{"formula": "Be4Cd2Se3S3", "sg": "P1, No. 1", "xc": "M06-SX", "calculated bandgap [eV]": 3.7}
{"formula": "In4SiO8", "sg": "C2/m", "case": "at 12 GPa", "xc": "WC", "cell volume per atom [Å3/atom]": 12}
{"formula": "bismuth iridium oxide (Bi2Ir2O7)", "sg": "Fd-3m, No. 227", "case": "biaxially strained by -0.75% in the (111) plane", "xc": "GGA-PBEsol", "reflectance R at λ = 589 nm [%]": 15.39, "index of refraction at 589 nm": 2.191, "extinction coefficient k at 589 nm": 0.420, "index of refraction at 193 nm": 1.695, "extinction coefficient k at 193 nm": 1.689}
{"formula": "Ag-Au-Sn compound AgAuSn", "sg": "F-43m, No. 216", "xc": "LDA", "cell volume per atom [Å3/atom]": 21}
{"formula": "Y-Cu-Ga compound YCuGa", "sg": "C2/m, No. 12", "case": "keeping the YAgGa lattice", "xc": "HSE12s+SOC", "calculated bandgap [eV]": 0.0}
{"formula": "CuSnS3", "sg": "R-3", "xc": "r2SCAN+D3(BJ)", "cell volume per atom [Å3/atom]": 21}
{"formula": "In2LiTe3I", "sg": "Cm, No. 8", "xc": "r²SCAN", "calculated minimum vertical band gap [eV]": 1.538}
{"formula": "C2H9N4O4P", "sg": "Cc, No. 9", "case": "at a pressure of 1 GPa", "xc": "HSE06+BSE", "binding energy of the lowest Q = 0 exciton [eV]": 2.639, "energy of the first bright exciton [eV]": 4.982, "refractive index n at 589 nm with electron-hole interaction": 1.746}
{"formula": "tungsten selenide (WSe2)", "sg": "P-6m2, No. 187", "case": "biaxially strained by +1.5% in the (0001) plane", "xc": "HSE06+D3", "cell volume per atom [Å3/atom]": 21, "lab value": "unstrained WSe2 (P63/mmc): volume 20.26 Å³/atom (diffraction)"}
{"formula": "Ba3Cu2O5", "sg": "Immm", "xc": "CHGNet 0.3.0 (machine-learned potential)", "bulk modulus B [GPa]": 87}
{"formula": "orthorhombic SiS2", "sg": "Ibam", "case": "+2% uniaxial strain along [001]", "xc": "r2SCAN+D3(BJ)", "strain energy E_s [meV per atom]": 3.876, "applied uniaxial stress (σ > 0 for tension) [GPa]": 2.656}
{"formula": "SnVS3Se", "sg": "Ima2, No. 46", "xc": "PET-OMat-S (machine-learned potential)", "E_f [eV per atom]": -0.5}
{"formula": "Sb4SeO7", "sg": "P-1, No. 2", "xc": "rev-vdW-DF2", "E_f [eV per atom]": -1.2}
{"formula": "tin molybdenum sulfide (SnMoS4)", "case": "atomically thin sheet, +3.2% in-plane biaxial strain", "xc": "HSE12s", "VBM depth below vacuum [eV]": 6.5}
{"formula": "C8H6BrN3O2", "sg": "P-1, No. 2", "case": "+2.4% (001) biaxial strain, out-of-plane dimension fixed", "xc": "DD-r2SCANH", "calculated minimum vertical band gap [eV]": 5.683}
{"formula": "Zn-Ga-Mg compound Zn2GaMg", "sg": "Pmma, No. 51", "xc": "HISS", "calculated bandgap [eV]": 0.0}
{"formula": "mercury tin selenide (HgSnSe)", "sg": "P2_1/m, No. 11", "case": "keeping the HgGeSe lattice", "xc": "GGA-PBEsol", "mean NN distance [Å]": 2.797, "average of the 6 shortest interatomic distances from the Sn site [Å]": 2.835}
{"formula": "BN", "sg": "Fmm2", "case": "+4.5% shear strain between [100] and [010]", "xc": "LDA", "directionally averaged hole effective mass (harmonic mean) [m_e]": 0.886, "strain energy E_s [meV per atom]": 0.764, "shearing stress (τ) [GPa]": 0.631}
{"formula": "AlGa2PAs2", "sg": "Imm2, No. 44", "case": "biaxially strained by -1% in the (010) plane", "xc": "GLLB-SC", "calculated minimum vertical band gap [eV]": 2.014}
{"formula": "CoMn2NbO6", "sg": "P1", "xc": "TM", "net spin moment [Bohr magnetons per atom]": 0.2}
{"formula": "TeS", "sg": "P1, No. 1", "case": "at a pressure of 0.5 GPa", "xc": "PET-OMAD-S (machine-learned potential)", "cell volume per atom [Å3/atom]": 25}
{"formula": "Sn3Hf2S4Se6", "sg": "P3m1, No. 156", "case": "biaxially strained by -1.5% in the (0001) plane", "xc": "HSE06+D3(BJ)", "calculated bandgap [eV]": 0.9}
{"formula": "Nb2GeSTe", "sg": "P3m1, No. 156", "xc": "MS2", "DOS within ~0.2 eV of E_F [states/eV per atom]": 0.444}
{"formula": "barium zirconium oxide (Ba6ZrO8)", "sg": "Fm-3m, No. 225", "case": "strained +6.75% in shear between [110] and [001]", "xc": "rigid-ion Morse (force field)", "strain energy E_s [meV per atom]": 7.589, "shearing stress (τ) [GPa]": 1.710}
{"formula": "Ga2B2N3Sb", "sg": "R3m", "xc": "PET-OMAD-S (machine-learned potential)", "remark": "without LO-TO splitting", "highest Γ-point phonon frequency [cm-1]": 1088}
{"formula": "cesium tantalum chloride (Cs2TaCl6)", "sg": "P-3m1, No. 164", "xc": "GGA-PBEsol", "E_f [eV per atom]": -1.7, "lab value": "Cs2TaCl6 (Fm-3m): formation enthalpy -1711 kJ/mol (single crystal, 298 K)"}
{"formula": "MoHf5C4N2", "sg": "C2/m, No. 12", "xc": "PET-OMat-S (machine-learned potential)", "G_H [GPa]": 175.3, "aggregate Young's modulus Y (VRH) [GPa]": 426.8, "Poisson's ratio (Hill)": 0.218, "longitudinal sound speed in the polycrystalline material [km/s]": 6.258, "S-wave velocity of the polycrystalline material [km/s]": 3.760, "θ_D from elastic constants [K]": 542.6}
{"formula": "VSeTe", "sg": "P3m1, No. 156", "xc": "rVV10", "remark": "doubtful: the cell is unstable against strain in DFT", "G_H [GPa]": 15.36, "aggregate Young's modulus Y (VRH) [GPa]": 40.19, "elastic stiffness constant C11 [GPa]": 68.70, "elastic stiffness constant C12 [GPa]": 34.48, "elastic stiffness constant C13 [GPa]": 19.59, "elastic stiffness constant C33 [GPa]": 43.63}
{"formula": "SiGe4C3", "sg": "I-42m, No. 121", "case": "biaxially strained by +4.5% in the (100) plane", "xc": "GFN1-xTB (tight binding)", "calculated bandgap [eV]": 0.3}
{"formula": "AgAlKFrCl6", "sg": "F-43m, No. 216", "xc": "GGA-PBEsol", "extinction coefficient k at 193 nm": 0.625, "orientationally averaged refractive index in the long-wavelength limit": 1.868, "birefringence Δn (n_e − n_o)": 0.000}
{"formula": "barium calcium copper arsenide (BaCaCu2As2)", "sg": "P-3m1, No. 164", "xc": "GGA-PBEsol", "calculated bandgap [eV]": 0.0}
{"formula": "Cs-Ba-Hg-Bi compound CsBaHgBi", "sg": "F-43m, No. 216", "xc": "r²SCAN", "E_f [eV per atom]": -0.7}